{"compound": "orthorhombic PtSi", "space_group": "Pnma", "method": "HISS", "volume per atom [Å3/atom]": 15, "measured": "volume 14.95 Å³/atom (diffraction)"}
{"compound": "tetragonal intermetallic WRuCu2", "space_group": "I4/mmm", "method": "GGA-PBEsol", "ΔE_f [eV/atom]": 0.2}
{"compound": "rock-salt ScSe", "space_group": "Fm-3m", "method": "LAK", "DOS within ~0.2 eV of E_F [states/eV per atom]": 0.630, "avg. Fermi velocity v_F [10⁵ m/s]": 6.453}
{"compound": "IrAsO4", "space_group": "I41md", "method": "vdW-DF-cx", "ΔE_f [eV/atom]": -1.0}
{"compound": "orthorhombic calcium lutetium gallium silicide (CaLuGaSi)", "space_group": "Amm2", "system": "on the lattice of CaLaGaSi", "method": "r²SCAN", "calculated energy gap [eV]": 0.0}
{"compound": "tetragonal intermetallic Zr2TiAu", "space_group": "P4/mmm", "method": "r²SCAN", "elastic stiffness constant C13 [GPa]": 109.4, "elastic stiffness constant C33 [GPa]": 148.7, "elastic stiffness constant C44 [GPa]": 72.45, "Hill-averaged Poisson ratio": 0.333, "longitudinal wave velocity of the polycrystalline aggregate [km s⁻¹]": 4.517, "polycrystalline transverse sound velocity [km s⁻¹]": 2.260}
{"compound": "triclinic Zn2SnSiSbP3", "space_group": "P1", "method": "r2SCAN+rVV10", "volume per atom [Å3/atom]": 22}
{"compound": "Ti2Nb4C3", "space_group": "P-3m1", "method": "BLYP", "DOS within ~0.2 eV of E_F [states/eV per atom]": 0.874}
{"compound": "Ni", "space_group": "Pm-3n", "method": "AM05", "magnetic moment per atom [μB per atom]": 0.6, "measured": "Ni (Fm-3m): saturation moment per atom 0.6 μB (bulk)"}
{"compound": "tetragonal ZnIn2GeN4", "space_group": "I-42m", "method": "MACE-MPA-0+D3(BJ) (machine-learned potential)", "remark": "without LO-TO splitting", "highest optical phonon frequency at Γ [1/cm]": 677}
{"compound": "MgGeSb2O8", "space_group": "C2/m", "method": "GGA-PBEsol", "calculated energy gap [eV]": 0.8}
{"compound": "hexagonal cobalt silicide (CoSi)", "space_group": "P63/mmc", "method": "AM05", "DOS within ~0.2 eV of E_F [states/eV per atom]": 0.499, "avg. Fermi velocity v_F [10⁵ m/s]": 5.301}
{"compound": "monoclinic intermetallic PtAu3", "space_group": "C2/m", "system": "-1.2% biaxial strain in the (001) plane", "method": "HISS+SOC", "volume per atom [Å3/atom]": 17}
{"compound": "rhombohedral intermetallic CsK2Au3Bi2", "space_group": "R-3m", "method": "SevenNet-l3i5 (machine-learned potential)", "lowest zone-centre optic mode frequency (negative when imaginary) [1/cm]": -27.96}
{"compound": "rhombohedral SrMgS2O8", "space_group": "R-3", "system": "+1.5% biaxial strain in the (0001) plane", "method": "HSE", "volume per atom [Å3/atom]": 12}
{"compound": "tetragonal silver copper indium selenide (AgCuIn2Se4)", "space_group": "I-4", "system": "+4.5% shear strain between [001] and [100]", "method": "LDA", "remark": "without LO-TO splitting", "highest optical phonon frequency at Γ [1/cm]": 219}
{"compound": "tetragonal Zn5S4Te", "space_group": "I-4m2", "method": "GGA-PBEsol", "lowest zone-centre optic mode frequency (negative when imaginary) [1/cm]": 49.00}
{"compound": "orthorhombic K4IBrCl2F4", "space_group": "Amm2", "method": "r²SCAN", "lowest zone-centre optic mode frequency (negative when imaginary) [1/cm]": 37.24, "one-third of the trace of the high-frequency dielectric tensor": 2.551, "polarization-averaged long-wavelength refractive index": 1.597}
{"compound": "CsCl-type MnRh", "method": "HSE", "remark": "not the ground state", "magnetic moment per atom [μB per atom]": 0.0}
{"compound": "tetragonal potassium niobium oxide (KNbO3)", "space_group": "P4mm", "system": "-3% uniaxial strain along [001]", "method": "LMBJ", "calculated energy gap [eV]": 2.5}
{"compound": "orthorhombic calcium tin oxide (CaSnO3)", "space_group": "Cmcm", "system": "+2% uniaxial strain along [100], other dimensions held", "method": "PET-OMat-S+D3(BJ) (machine-learned potential)", "strain energy E_s [meV atom⁻¹]": 4.895, "longitudinal stress in uniaxial tension (+) or compression (−) [GPa]": 6.213}
{"compound": "rhombohedral sodium copper aluminum oxide (NaCuAl2O4)", "space_group": "R-3m", "system": "1 + 1 superlattice", "method": "CAM-B3LYP", "threshold energy for strong absorption (10 per micrometer) [eV]": 8.574, "reflectivity at 589 nm [%]": 5.538, "refractive index at a wavelength of 589 nm": 1.615, "extinction coefficient k at 589 nm": 0.000, "refractive index at a wavelength of 193 nm": 1.724, "extinction coefficient k at 193 nm": 0.000}
{"compound": "HfZrRu2Bi2", "space_group": "P-4m2", "system": "on the lattice of HfZrRu2Sb2", "method": "HSE", "remark": "without LO-TO splitting", "highest optical phonon frequency at Γ [1/cm]": 212}
{"compound": "rhombohedral indium chloride (InCl3)", "space_group": "R-3", "system": "at 3 GPa", "method": "rVV10", "calculated minimum direct band gap [eV]": 3.033}